Simulation summary

Calculations on Li2CuCoO4 [Imma] with harmonic phonons (r²SCAN+U, with PBEsol+U's Born charges) yield a softest zone-centre optic mode frequency (r²SCAN+U, negative when imaginary) of 206 cm-1, a highest Γ-point phonon frequency without LO-TO splitting (r2SCAN+U) of 591 cm-1, a lowest phonon frequency at cell-doubling wave vectors (r2SCAN+U, negative if imaginary) of 114 cm-1, a largest imaginary phonon frequency (r2SCAN+U, reported as negative, 0 if none) of 0 cm-1, a maximum phonon frequency (r2SCAN+U) of 633 cm-1 and an average phonon frequency (r2SCAN+U) of 396 cm-1. Calculations on FeF₂ [Pbca] with harmonic phonons (r²SCAN+U, with PBEsol+U's Born charges) yield a softest zone-centre optic mode frequency (r²SCAN+U, negative when imaginary) of 113 cm-1, a highest Γ-point phonon frequency without LO-TO splitting (r2SCAN+U) of 453 cm-1, a lowest phonon frequency at cell-doubling wave vectors (r2SCAN+U, negative if imaginary) of 88 cm-1, a largest imaginary phonon frequency (r2SCAN+U, reported as negative, 0 if none) of 0 cm-1, a maximum phonon frequency (r2SCAN+U) of 522 cm-1 and an average phonon frequency (r2SCAN+U) of 258 cm-1. In experiments on FeF2 (P42/mnm), the highest zone-centre phonon is 494 cm⁻¹ (Raman). Calculations on ilmenite-type NiMnO₃ with harmonic phonons (r²SCAN+U, with PBE+U's Born charges) yield a softest zone-centre optic mode frequency (r²SCAN+U, negative when imaginary) of 196 cm-1, a highest Γ-point phonon frequency without LO-TO splitting (r2SCAN+U) of 677 cm-1, a lowest phonon frequency at cell-doubling wave vectors (r2SCAN+U, negative if imaginary) of 131 cm-1, a largest imaginary phonon frequency (r2SCAN+U, reported as negative, 0 if none) of 0 cm-1, a maximum phonon frequency (r2SCAN+U) of 711 cm-1 and an average phonon frequency (r2SCAN+U) of 412 cm-1. Calculations on LiCoO2 [R3m] (element: Li) with r²SCAN+U, harmonic yield a softest zone-centre optic mode frequency (r²SCAN+U, negative when imaginary) of 184 cm-1, a highest Γ-point phonon frequency without LO-TO splitting (r2SCAN+U) of 622 cm-1, a lowest phonon frequency at cell-doubling wave vectors (r2SCAN+U, negative if imaginary) of -48 cm-1, a largest imaginary phonon frequency (r2SCAN+U, reported as negative, 0 if none) of -48 cm-1 and a maximum phonon frequency (r2SCAN+U) of 710 cm-1. Experiment gives LiCoO2 (R-3m) a highest zone-centre phonon of 594 cm⁻¹ (powder, Raman mapping). Calculations on O3-LiFeO₂ with harmonic phonons (r²SCAN+U, with PBEsol+U's Born charges) yield a softest zone-centre optic mode frequency (r²SCAN+U, negative when imaginary) of 214 cm-1, a highest Γ-point phonon frequency without LO-TO splitting (r2SCAN+U) of 564 cm-1, a lowest phonon frequency at cell-doubling wave vectors (r2SCAN+U, negative if imaginary) of 81 cm-1, a largest imaginary phonon frequency (r2SCAN+U, reported as negative, 0 if none) of 0 cm-1, a maximum phonon frequency (r2SCAN+U) of 632 cm-1 and an average phonon frequency (r2SCAN+U) of 354 cm-1. Calculations on perovskite MnTiO₃ with harmonic phonons (r²SCAN+U, with PBEsol+U's Born charges) yield a softest zone-centre optic mode frequency (r²SCAN+U, negative when imaginary) of -76 cm-1, a highest Γ-point phonon frequency without LO-TO splitting (r2SCAN+U) of 775 cm-1, a lowest phonon frequency at cell-doubling wave vectors (r2SCAN+U, negative if imaginary) of 39 cm-1, a largest imaginary phonon frequency (r2SCAN+U, reported as negative, 0 if none) of -76 cm-1 and a maximum phonon frequency (r2SCAN+U) of 775 cm-1. As measured, MnTiO3 (ilmenite, R-3) has a highest zone-centre phonon of 684 cm⁻¹ (ceramic, 300 K, Raman spectroscopy). Calculations on LiMnO₂ [Pmmn] with harmonic phonons (r²SCAN+U, with PBEsol+U's Born charges) yield a softest zone-centre optic mode frequency (r²SCAN+U, negative when imaginary) of 94 cm-1, a highest Γ-point phonon frequency without LO-TO splitting (r2SCAN+U) of 658 cm-1, a lowest phonon frequency at cell-doubling wave vectors (r2SCAN+U, negative if imaginary) of 84 cm-1, a largest imaginary phonon frequency (r2SCAN+U, reported as negative, 0 if none) of 0 cm-1, a maximum phonon frequency (r2SCAN+U) of 729 cm-1 and an average phonon frequency (r2SCAN+U) of 363 cm-1. When it is measured, the highest zone-centre phonon is 657 cm⁻¹ (powder, Raman). Calculations on ScTiO₃ [Pnma] with r²SCAN+U, harmonic yield a softest zone-centre optic mode frequency (r²SCAN+U, negative when imaginary) of 19 cm-1, a highest Γ-point phonon frequency without LO-TO splitting (r2SCAN+U) of 665 cm-1, a lowest phonon frequency at cell-doubling wave vectors (r2SCAN+U, negative if imaginary) of 25 cm-1, a largest imaginary phonon frequency (r2SCAN+U, reported as negative, 0 if none) of 0 cm-1, a maximum phonon frequency (r2SCAN+U) of 721 cm-1 and an average phonon frequency (r2SCAN+U) of 359 cm-1. Calculations on Li3NiMoO5 [P-1] with harmonic phonons (r²SCAN+U, with PBEsol+U's Born charges) yield a softest zone-centre optic mode frequency (r²SCAN+U, negative when imaginary) of 135 cm-1, a highest Γ-point phonon frequency without LO-TO splitting (r2SCAN+U) of 720 cm-1, a lowest phonon frequency at cell-doubling wave vectors (r2SCAN+U, negative if imaginary) of 71 cm-1, a largest imaginary phonon frequency (r2SCAN+U, reported as negative, 0 if none) of 0 cm-1, a maximum phonon frequency (r2SCAN+U) of 766 cm-1 and an average phonon frequency (r2SCAN+U) of 359 cm-1. Calculations on Rb₂LiFeF₆ [Fm-3m] with harmonic phonons (r²SCAN+U, with PBE+U's Born charges) yield a softest zone-centre optic mode frequency (r²SCAN+U, negative when imaginary) of 108 cm-1, a highest Γ-point phonon frequency without LO-TO splitting (r2SCAN+U) of 501 cm-1, a lowest phonon frequency at cell-doubling wave vectors (r2SCAN+U, negative if imaginary) of 62 cm-1, a largest imaginary phonon frequency (r2SCAN+U, reported as negative, 0 if none) of 0 cm-1, a maximum phonon frequency (r2SCAN+U) of 514 cm-1 and an average phonon frequency (r2SCAN+U) of 230 cm-1. Calculations on Li₂CuUO₄ [I4/mmm] with harmonic phonons (r²SCAN+U, with PBE+U's Born charges) yield a softest zone-centre optic mode frequency (r²SCAN+U, negative when imaginary) of 80 cm-1, a highest Γ-point phonon frequency without LO-TO splitting (r2SCAN+U) of 557 cm-1, a lowest phonon frequency at cell-doubling wave vectors (r2SCAN+U, negative if imaginary) of -123 cm-1, a largest imaginary phonon frequency (r2SCAN+U, reported as negative, 0 if none) of -123 cm-1 and a maximum phonon frequency (r2SCAN+U) of 702 cm-1. Calculations on NiCrF₆ [R-3] with harmonic phonons (r²SCAN+U, with PBE+U's Born charges) yield a softest zone-centre optic mode frequency (r²SCAN+U, negative when imaginary) of 138 cm-1, a highest Γ-point phonon frequency without LO-TO splitting (r2SCAN+U) of 633 cm-1, a lowest phonon frequency at cell-doubling wave vectors (r2SCAN+U, negative if imaginary) of 83 cm-1, a largest imaginary phonon frequency (r2SCAN+U, reported as negative, 0 if none) of 0 cm-1, a maximum phonon frequency (r2SCAN+U) of 714 cm-1 and an average phonon frequency (r2SCAN+U) of 318 cm-1. Calculations on Li2NiMnO4 [P2/c] with harmonic phonons (r²SCAN+U, with PBEsol+U's Born charges) yield a softest zone-centre optic mode frequency (r²SCAN+U, negative when imaginary) of 183 cm-1, a highest Γ-point phonon frequency without LO-TO splitting (r2SCAN+U) of 629 cm-1, a lowest phonon frequency at cell-doubling wave vectors (r2SCAN+U, negative if imaginary) of 84 cm-1, a largest imaginary phonon frequency (r2SCAN+U, reported as negative, 0 if none) of 0 cm-1, a maximum phonon frequency (r2SCAN+U) of 685 cm-1 and an average phonon frequency (r2SCAN+U) of 384 cm-1. With harmonic phonons (r²SCAN+U, with PBEsol+U's Born charges), we obtain for cubic CoO [Fm-3m] a softest zone-centre optic mode frequency (r²SCAN+U, negative when imaginary) of 306 cm-1, a highest Γ-point phonon frequency without LO-TO splitting (r2SCAN+U) of 371 cm-1, a lowest phonon frequency at cell-doubling wave vectors (r2SCAN+U, negative if imaginary) of 150 cm-1, a largest imaginary phonon frequency (r2SCAN+U, reported as negative, 0 if none) of 0 cm-1, a maximum phonon frequency (r2SCAN+U) of 552 cm-1 and an average phonon frequency (r2SCAN+U) of 296 cm-1. In the lab, it shows a highest zone-centre phonon of 335.7 cm⁻¹ (rocksalt, paramagnetic, single crystal, 295 K, infrared reflectivity).